DFT results

Experimentally, Ni (Fm-3m) has a volume of 10.94 Å³/atom (diffraction). Within AM05, fcc Ni is found to have a volume of 10.3 Å³/atom.

In the lab, unstrained InGaO3 (P63/mmc) shows a volume of 11.42 Å³/atom (diffraction). Within DFT-PBE, hexagonal InGaO₃ (-4.5% biaxial strain in the (11-20) plane) is found to have a volume of 11.6 Å³/atom.

Experimentally, unstrained ZrW2 (Fd-3m) has a volume of 18.51 Å³/atom (diffraction). Within EAM (force field), MgCu2-type ZrW₂ (+2.4% uniaxial strain along [111]) is found to have a volume of 18.7 Å³/atom.

PtNiSi [Pm, no. 6] was studied in RPBE, where its volume equals 13.4 Å³/atom.